Calculated properties

Formula; Symmetry; System; Functional; Remark; Result; measured
half-Heusler YNiBi; -; -; WC; -; volume 21.8 Å³ per atom; -
Pb4Zn2Se3Te3; C2/m; -; SevenNet-0 (machine-learned potential); -; volume 29.8 Å³ per atom; -
orthorhombic Sr₂PdAuIn₄; Amm2, orthorhombic; -; GGA-PBEsol; -; density of states within about 0.2 eV of the Fermi level 0.421 states/eV per atom; -
Sn3MgO4; Amm2; -; rVV10; -; hole mass (harmonic mean over directions) 0.979 m_e; -
orthorhombic Ti₃NbCN₂; Imm2, orthorhombic; keeping the Hf₃NbCN₂ lattice; LDA; -; calculated band gap 0.00 eV; -
orthorhombic Ti₂MoGe₆; C222, orthorhombic; -; HSE; -; density of states within about 0.2 eV of the Fermi level 0.242 states/eV per atom; -
LaNiO4; P-1; -; GGA-PBEsol; -; "lattice constant a 3.905 Å; lattice constant b 3.944 Å; lattice constant c 5.838 Å; density 5.659 g/cm³; mean distance to the nearest neighbour 1.779 Å"; -
hexagonal CdScAu; P6̄2m, hexagonal; keeping the MgScAu lattice; LDA; -; density of states within about 0.2 eV of the Fermi level 0.785 states/eV per atom; -
NaCl-type lanthanum mononitride; -; P = 3 GPa; r²SCAN; doubtful: the gap is so narrow that the bands may be crossed or inverted; calculated band gap 0.08 eV; -
rhombohedral CoAgAu₅; R3m, rhombohedral; spin polarization neglected; GGA-PBEsol; -; volume 16.0 Å³ per atom; -
tetragonal ScInAl₂N₄; P4/mmm, tetragonal; -; SCAN+rVV10; doubtful; hole mass (harmonic mean over directions) 0.558 m_e; -
orthorhombic RuSi₂; Immm, orthorhombic; -; rSCAN; doubtful: it includes the strain energy of another functional's geometry; formation energy -0.32 eV per atom; RuSi2 (phase not stated): formation enthalpy -16 kcal/mol (298 K)
C2F4; P21/c; at 2 GPa; vdW-DF-C09; -; calculated smallest direct gap 5.374 eV; -
La2NiO4; I4/mmm; -1% biaxial strain in the (001) plane; r²SCAN; -; "lattice constant a 3.846 Å; lattice constant c 12.59 Å; density 7.145 g/cm³; mean distance to the nearest neighbour 2.131 Å; shortest distance from O to its first shell of neighbours 1.923 Å; longest distance from O to its first shell of neighbours 2.347 Å"; "unstrained La2NiO4 (Fmmm): density 7.02 g/cm³ (powder, 298 K, from literature cell parameters, X-ray density); unstrained La2NiO4 (K2MgF4 type, I4/mmm): a = 3.855, c = 12.652 Å"
monoclinic Al₂Se₃S₂; Cm, monoclinic; -; rev-vdW-DF2; -; volume 23.3 Å³ per atom; -
In₂Sb₂STe₅; -; free-standing 2D crystal, keeping the Bi₂Sb₂STe₅ lattice; HSE; -; ionization potential 5.20 eV; -
BClBrI; P21/m; +1% biaxial strain in the (010) plane, other dimensions held; PBE0; -; calculated smallest direct gap 5.448 eV; -
cubic Y₂Mo₂O₇; Fd3̄m, cubic; uniaxial strain ∥ [001]: +1.6%; r²SCAN; -; "density 5.859 g/cm³; mean distance to the nearest neighbour 2.083 Å; shortest distance from Y to its first shell of neighbours 2.230 Å; longest distance from Y to its first shell of neighbours 2.479 Å; mean transverse strain -0.456 %"; -
orthorhombic Zr₄NiPd₃P₄; Fmm2, orthorhombic; -; PET-OMat-S (machine-learned potential); doubtful: it includes the strain energy of another functional's geometry; formation energy -0.61 eV per atom; -
triclinic C₆H₆N₄O₂; P1̄, triclinic; under biaxial strain of +2% in the (100) plane; SevenNet-0+D3(BJ) (machine-learned potential); -; volume 9.6 Å³ per atom; unstrained C6H6N4O2 (P-1): volume 9.31 Å³/atom (153 K, diffraction)
trigonal Sr₃PbSn₂O₉; P3̄m1, trigonal; P = 4 GPa; HSE; -; calculated band gap 2.34 eV; -
CsRbRhCl4Br2; I-4m2; -; r²SCAN; -; net magnetic moment 0.11 μB per atom; -
Ba3SSe2; P-3m1; -; GGA-PBEsol; -; "elastic constant C13 31.36 GPa; elastic constant C33 63.86 GPa; elastic constant C44 32.73 GPa; Poisson's ratio (Hill average) 0.263; longitudinal speed of sound in a polycrystal 3.880 km/s; transverse speed of sound in a polycrystal 2.200 km/s"; -
cubic MgMnRhPt; F4̄3m, cubic; -; GGA-PBEsol; -; bulk modulus 161 GPa; -
orthorhombic MoIrCo₅Al; Amm2, orthorhombic; (100) biaxial strain, ε∥ = -1.5%, ε⊥ = 0; LDA; -; calculated band gap 0.00 eV; -
orthorhombic Pt₂CuAl; Pmmm, orthorhombic; -; r²SCAN; -; volume 13.7 Å³ per atom; -
monoclinic C₂H₆Zn; P2₁/c, monoclinic; P = 2 GPa; HSE12s; -; calculated band gap 5.38 eV; -
AuVO3; R-3; -; r²SCAN; -; formation energy -1.57 eV per atom; -
tetragonal BeCd₃S₄; I4̄2m, tetragonal; -; PET-OMat-S (machine-learned potential); -; formation energy -0.72 eV per atom; -
trigonal Ba₂NiCu₃Si₂; P3m1, trigonal; -; SG4; -; volume 20.3 Å³ per atom; -
orthorhombic Li₈SnPbO₈; Amm2, orthorhombic; keeping the Li₈SnGeO₈ lattice; evGW0@PBEsol; -; calculated band gap 4.27 eV; -
Li3MgPd4Zn4; Cm; -; GGA-PBEsol; -; volume 13.8 Å³ per atom; -